When Ba4SbNbS8 [#12] is calculated with PET-OMat-S (machine-learned potential), the mean atomic volume is 28.4 Å³/atom.
When cubic perovskite SrNbO3 [Pm-3m] (-2.25% biaxial strain in the (110) plane) is calculated with BLYP, the mean atomic volume is 13.5 Å³/atom. Measurements on unstrained SrNbO3 (Pnma) find a volume of 13.07 Å³/atom (diffraction).
We ran LDA on NiO [#216] and found that its compression modulus is 189 GPa. In the lab, NiO (rocksalt, Fm-3m) shows a bulk modulus of 190 GPa.
When NaLi5P2 [#156] (+2% (0001) biaxial strain) is calculated with GGA-PBEsol (remark: without LO-TO splitting), the highest Γ-point phonon frequency is 450 cm^-1.
We ran MACE-MPA-0 (machine-learned potential) on YSc4In3N8 [#6] and found that its VRH shear modulus G is 107.8 GPa, its polycrystalline Young's modulus (Hill) is 266.8 GPa, its polycrystalline Poisson's ratio ν (Hill average) is 0.237, its polycrystalline P-wave velocity is 7.191 km/s, its shear sound speed (polycrystalline) is 4.220 km/s and its ΘD (elastic) is 601.2 K.
When TiSn2S3Se3 [#156] is calculated with SevenNet-l3i5+D3(BJ) (machine-learned potential) (remark: without LO-TO splitting), the highest Γ-point phonon frequency is 317 cm^-1.
We ran LDA on Ca2ZrPbO6 [#123] and found that its ΔHf is -2.67 eV per atom.
When MgCuO2 [P-6m2] (+2% biaxial strain in the (0001) plane) is calculated with LDA, the theoretical bandgap energy is 0.00 eV.
We ran rSCAN on a sheet of Re2Se3Te (remark: doubtful: it includes the strain energy of another functional's geometry) and found that its ΔHf is -0.17 eV per atom.
When TiPtSe2Te2 [#164] (under 3 GPa pressure) is calculated with WC, the DOS within ~0.2 eV of EF is 0.590 states/eV per atom, the spin polarisation in the vicinity of the Fermi level is 35.29 % and the highest spin moment of any atom is 0.254 μB.
We ran HSE06 on SiGe [#8] (+3% (001) biaxial strain) and found that its theoretical bandgap energy is 0.64 eV. When Si0.5Ge0.5 (alloy, amorphous) is measured, the optical gap is 1.45 eV (film, hydrogenated a-Si,Ge:H, about 50 at.% Ge, glow discharge, Tauc plot).
We ran SevenNet-0+D3(BJ) (machine-learned potential) on Ba2ZrTiO6 [#25] (-1% (001) biaxial strain) and found that its mean atomic volume is 14.1 Å³/atom.